Simulation summary

formula	symmetry	system	measured	functional	remark	result
Pb$_{3}$ZrTi$_{2}$O$_{9}$	Cm	-	-	PBEsol	-	volume per atom 13 Å^3/atom
β-FeB	-	[010] axis strained uniaxially by +0.75%	-	PBE	-	longest B–X distance (X = first-shell neighbor) 1.799 Å; average lateral strain -0.277 %
Zr$_{3}$CN	R3c	-	-	LDA	-	DOS within ~0.2 eV of E$_{F}$ 0.751 states/eV per atom; shear modulus (VRH average) 102.4 GPa; Young's modulus E in the Hill approximation 263.7 GPa; C11 338.4 GPa; C12 157.6 GPa; C13 126.9 GPa
Sc$_{2}$I$_{3}$Br$_{3}$	R3	-	-	PBE+D3(BJ)	-	ΔH$_{f}$ -1.8 eV per atom
Al$_{2}$PBi	R-3m	biaxially strained by -2.4% in the (0001) plane	-	PBE	doubtful: it includes the strain energy of another functional's geometry	energy difference ΔE with respect to the unstrained lattice 15.66 meV atom⁻¹
InAs	-	biaxially strained by -3% in the (001) plane	-	revPBE+D3(BJ)	-	energy difference ΔE with respect to the unstrained lattice 11.82 meV atom⁻¹; mean in-plane stress (negative in compression) -2.318 GPa
Zn6S5Te	Cm	+1% uniaxial strain along [100]	-	PBE	-	calculated band gap 0.7 eV
AgAlSeS	I2$_{1}$2$_{1}$2$_{1}$	-	-	vdW-DF-cx	-	effective mass of electrons 0.18 m_0
PbSnSSe	P4/mmm	[110] axis strained uniaxially by -1%	-	PET-OMat-S (machine-learned potential)	-	volume per atom 27 Å^3/atom
TlVOF$_{4}$	P2$_{1}$/c	-	-	PBE+U	-	volume per atom 18 Å^3/atom
TaW	R-3m	-	-	PBE	-	volume per atom 18 Å^3/atom
K2NaCrF6	Fm-3m	-	-	LDA	-	net magnetization 0.3 μB/atom
HfSnSe$_{4}$	P-3m1	(0001)-plane biaxial strain: +1.6%, cell clamped out of plane	-	HSE06@PBE	-	calculated direct band gap 1.746 eV
orthorhombic LaInO$_{3}$	Pnma	[010] axis strained uniaxially by +1.5%	unstrained LaInO3 (Pnma): volume = 13.97 Å³/atom (295 K, diffraction)	MACE-MPA-0 (machine-learned potential)	-	volume per atom 14 Å^3/atom
AlSb	-	-	formation enthalpy = -50.4 kJ/mol (298 K)	PBE	-	ΔH$_{f}$ -0.2 eV per atom
Cu$_{2}$NCl	P4$_{2}$	-	-	SevenNet-l3i5 (machine-learned potential)	without LO-TO splitting	ω$_{max}$(Γ) 780 cm⁻¹
K$_{2}$PbSnO$_{3}$	C2	-	-	SevenNet-l3i5 (machine-learned potential)	-	ΔH$_{f}$ -1.4 eV per atom
PbTl$_{2}$GeTe$_{2}$	-	two-dimensional (2D) nanosheet, uniaxially strained by +2.4% along a shortest lattice vector, transverse dimensions unchanged	-	PBEsol	doubtful	E$_{vac}$ − E$_{F}$ 5.2 eV
AlAsS$_{2}$Se$_{2}$	P-4	[110] axis strained uniaxially by +1%	-	PET-OMat-S+D3(BJ) (machine-learned potential)	-	energy difference ΔE with respect to the unstrained lattice 0.050 meV atom⁻¹; applied uniaxial stress (σ > 0 for tension) 0.073 GPa
10H-ZnS	P63mc	-	volume = 19.76 Å³/atom (10-layer polytype, diffraction)	r²SCAN	-	volume per atom 20 Å^3/atom
karrooite (MgTi$_{2}$O$_{5}$)	-	biaxially strained by +1% in the (001) plane	unstrained MgTi2O5 (Cmcm): band gap = 3.6 eV (298 K)	LDA	-	calculated band gap 2.7 eV
BaCaHf2O6	Pmm2	-	-	MACE-MPA-0 (machine-learned potential)	without LO-TO splitting	ω$_{max}$(Γ) 765 cm⁻¹
CdZnSSe	P3m1	+2.4% biaxial strain in the (0001) plane, other dimensions held	-	Stillinger-Weber (force field)	-	lowest optical-branch frequency at the BZ center (negative for an imaginary mode) 88.02 cm⁻¹
Ag	-	-	volume = 16.87 Å³/atom (diffraction)	revPBE	-	volume per atom 18 Å^3/atom